Simulation summary

Q: What does r2SCAN+U give for monoclinic CaLuO2Cl (space group P2/m)?
A: The net magnetization is 0.00 μB per atom.

Task: estimate the r²SCAN result for tetragonal CaNi2P2 (space group I4/mmm).
Answer: net magnetization 0.00 μB per atom

Q: What does r²SCAN give for tetragonal CaCuF4 (space group I4/mcm)?
A: The net magnetization is 0.00 μB per atom.

Q: What does r2SCAN+D4 give for orthorhombic sulfuryl chloride (space group Fdd2)?
A: The net magnetization is 0.00 μB per atom.

Task: estimate the r²SCAN result for tetragonal LaRu2Si2N (space group I4/mmm).
Answer: net magnetization 0.00 μB per atom

Q: What does r²SCAN give for tetragonal MnCoP (space group P4/nmm)?
A: The net magnetization is 0.00 μB per atom.
When MnCoP (Pnma) is measured, the net moment is 1.01 μB/atom (from the magnetisation).

Q: What does r²SCAN give for BaMg3In (space group I4mm)?
A: The net magnetization is 0.00 μB per atom.

Task: estimate the r2SCAN+rVV10 result for monoclinic NbClF3 (space group C2/m).
Answer: net magnetization 0.00 μB per atom

Q: What does HSEsol give for chalcopyrite silver indium sulfide (space group I-42d)?
A: The net magnetization is 0.00 μB per atom.

Q: What does r²SCAN give for RbNaAu (space group P4/nmm)?
A: The net magnetization is 0.00 μB per atom.

Task: estimate the r²SCAN result for cubic LiMgF3 (space group Im-3).
Answer: net magnetization 0.00 μB per atom

Task: estimate the PBE result for orthorhombic NdTi3Sb4 (space group Fmmm) (remark: 4f moments left out).
Answer: net magnetization 0.00 μB per atom

Q: What does r²SCAN give for PbFCl-type zirconium oxysulfide?
A: The net magnetization is 0.00 μB per atom.

Q: What does r²SCAN give for tetragonal Ba3Cd4Zn6Al2 (space group I4/mmm)?
A: The net magnetization is 0.00 μB per atom.

Task: estimate the PBE result for AgVO3 (space group Cmme).
Answer: net magnetization 0.00 μB per atom

Q: What does r²SCAN give for YCd (space group Cmcm)?
A: The net magnetization is 0.20 μB per atom.

Task: estimate the r²SCAN result for GdScIr4 (space group F-43m).
Answer: net magnetization 1.18 μB per atom

Q: What does r2SCAN+rVV10 give for trigonal Cu3SnI6 (space group P312)?
A: The net magnetization is 0.00 μB per atom.

Task: estimate the r2SCAN+rVV10 result for CsNa2Sb (space group Pmmn).
Answer: net magnetization 0.00 μB per atom

Task: estimate the r2SCAN+D3 result for rhombohedral BiSbTe3 (space group R3m).
Answer: net magnetization 0.00 μB per atom

Task: estimate the r²SCAN result for cubic thallium magnesium fluoride (space group Pm-3m).
Answer: net magnetization 0.00 μB per atom

Task: estimate the PBE result for monoclinic Ge3B2O9 (space group C2).
Answer: net magnetization 0.00 μB per atom

Task: estimate the rev-vdW-DF2 result for BaPdS2 (space group Cmcm).
Answer: net magnetization 0.00 μB per atom

Task: estimate the optB86b-vdW result for YTiGe3 (space group P63/mmc).
Answer: net magnetization 0.00 μB per atom